Simulation summary

- alpha-Bi2Pd (space group C2/m), started as P-1: r2SCAN+D3(BJ) density 11.59 g/cm³, mean distance to the nearest neighbour 2.846 Å, lattice constant a 12.74 Å, lattice constant b 4.266 Å, lattice constant c 5.683 Å, β of the conventional cell 103.3 ° [observed: density 11.5 g/cm³ (froodite, synthetic, measured), a = 12.74, b = 4.25, c = 5.665 Å (X-ray diffraction, on the paper's own axes)]
- orthorhombic NbMoO5 (space group Amm2), -2.25% biaxial strain in the (001) plane: DFT (PBEsol) (remark: doubtful) net magnetic moment 0.03 μB per atom
- WHg3 (space group I4/mmm): DFT (PBE) formation energy 0.94 eV per atom
- tetragonal GdRhIn5 (space group P4/mmm): DFT (PBEsol) density of states within about 0.2 eV of the Fermi level 0.404 states/eV per atom, spin polarisation near the Fermi level -28.66 %, largest spin moment on one atom 6.770 μB
- Sr2ZrTiO6 (space group P4mm): DFT (PBEsol) density 5.200 g/cm³, mean distance to the nearest neighbour 2.077 Å, lattice constant a 5.638 Å, lattice constant c 4.122 Å
- maldonite (Au2Bi), at 1 GPa: DFT (PBE) density of states within about 0.2 eV of the Fermi level 0.228 states/eV per atom
- ZrSiS4 (space group R-3m): PET-OMat-S (machine-learned potential) volume 18.1 Å³ per atom
- monoclinic ZnSn5O6 (space group Cm), at 10 GPa: DFT (PBE) calculated band gap 0.00 eV
- Sn2PbSi2 (space group R3m): SevenNet-0 (machine-learned potential) bulk modulus 48 GPa
- cubic ordered RuGe0.5Si0.5 (space group Fm-3m): SevenNet-l3i5 (machine-learned potential) longitudinal speed of sound in a polycrystal 5.536 km/s, transverse speed of sound in a polycrystal 1.812 km/s, elastic Debye temperature 259.0 K
- tetragonal ordered ZnS0.5Te0.5 (space group P-4m2): PET-OMat-S (machine-learned potential) lowest optical phonon at the zone centre (negative if imaginary) 63.80 cm⁻¹
- rhombohedral GeSb2SeTe3 (space group R3m), +1.6% biaxial strain in the (0001) plane: rev-vdW-DF2 lattice constant a 4.298 Å, lattice constant c 38.40 Å, density 6.309 g/cm³, mean distance to the nearest neighbour 2.966 Å, shortest distance from Se to its first shell of neighbours 2.877 Å, longest distance from Se to its first shell of neighbours 2.877 Å